Simulation summary

1. monoclinic TaAs₂ (C2/m, no. 12): DFT-r2SCAN volume 18.1 Å3/atom
2. monoclinic TaTiSi₄ (P2/c, no. 13): PET-MAD-S 1.6 (machine-learned potential) volume 14.1 Å3/atom
3. orthorhombic FeGeSi (Ima2, no. 46): SevenNet-0 (machine-learned potential) volume 13.4 Å3/atom
4. rhombohedral ZrHfSe₄ (R3̄m, no. 166): DFT-r2SCAN volume 22.2 Å3/atom
5. lonsdaleite Ge: MACE-MPA-0 (machine-learned potential) volume 23.6 Å3/atom [measured: Ge (Fd-3m): volume = 22.63 Å³/atom (298 K, diffraction)]
6. trigonal W₃TaTi₂ (P3m1, no. 156): DFT-PBEsol volume 16.0 Å3/atom
7. TiAl (C2/m): PET-MAD-S 1.6 (machine-learned potential) volume 16.2 Å3/atom
8. monoclinic Mo₂S₃Se (P2₁/m, no. 11): DFT (LDA) volume 17.8 Å3/atom
9. orthorhombic TiGeO₄ (Cmmm, no. 65): SevenNet-l3i5 (machine-learned potential) volume 10.2 Å3/atom
10. cubic AlY₃N₄ (P4̄3m, no. 215): PET-MAD-S 1.6 (machine-learned potential) volume 16.0 Å3/atom
11. ZrTiSiGe (P21/m): DFT-PBEsol volume 16.5 Å3/atom
12. AgAuS (Cmcm): PET-OMat-S+D3(BJ) (machine-learned potential) volume 19.7 Å3/atom
13. orthorhombic GaAl₂InSb₄ (Pmm2, no. 25): DFT-PBE volume 31.6 Å3/atom
14. rhombohedral Sn₂SiC (R3m, no. 160): DFT-r2SCAN volume 21.4 Å3/atom
15. monoclinic ZnMg₃SSeTe₂ (Pm, no. 6): PET-OMat-S (machine-learned potential) volume 28.4 Å3/atom
16. monoclinic Si₅C₇ (Cm, no. 8): PET-MAD-S 1.6 (machine-learned potential) volume 10.6 Å3/atom
17. β-Nb₂N (P3̄1m, no. 162): PET-MAD-S 1.6 (machine-learned potential) volume 13.5 Å3/atom
18. cubic CuHf (Pm3̄m, no. 221): PET-MAD-S 1.6 (machine-learned potential) volume 16.7 Å3/atom
19. GaAl5AsP5 (Pmm2): PET-OMat-S (machine-learned potential) volume 21.3 Å3/atom
20. CdTe: Stillinger-Weber (force field) volume 34.4 Å3/atom [measured: volume = 34.01 Å³/atom (diffraction)]
21. orthorhombic PdAg₂O₂ (Immm, no. 71): DFT-r2SCAN volume 13.6 Å3/atom [measured: volume = 13.56 Å³/atom (diffraction)]
22. orthorhombic WHfO₅ (Pmma, no. 51): DFT-PBEsol volume 12.5 Å3/atom
23. rhombohedral SnTiSi₈C₁₀ (R3m, no. 160): DFT-PBE volume 11.3 Å3/atom
24. tetragonal Al₄Ba (I4/mmm, no. 139): DFT-PBE volume 23.8 Å3/atom